Simulation summary

Y2B (space group R-3m, #166) by DFT (PBE) → volume 25.4 Å³ per atom
HfTiN2 (space group P4/mmm, #123), (1+1) SL by DFT (PBEsol) → volume 10.5 Å³ per atom
TiMo2Al (space group P4/mmm, #123) by r2SCAN meta-GGA → volume 15.7 Å³ per atom
NaAu2 (space group Fd-3m) by DFT (PBEsol) → volume 19.8 Å³ per atom [experimental value: volume = 20.16 Å³/atom (diffraction)]